Calculated properties

r²SCAN gives S4 Sc2 Sr1 [No. 97] a volume of 26.3 Å^3/atom. In experiments on S4 Sc2 Sr1 (Pnma), the volume is 21.44 Å³/atom (diffraction).

LDA gives Bi1 Cd1 Ga1 Se1 [No. 160] (remark: without LO-TO splitting) a highest-frequency Γ mode without LO–TO splitting of 226 cm⁻¹.

HSE gives Ga4 Pt1 Zn3 [No. 123] a volume of 16.2 Å^3/atom.

rev-vdW-DF2 predicts that Ag2 Al1 Cu1 [No. 123] has a volume of 15.3 Å^3/atom.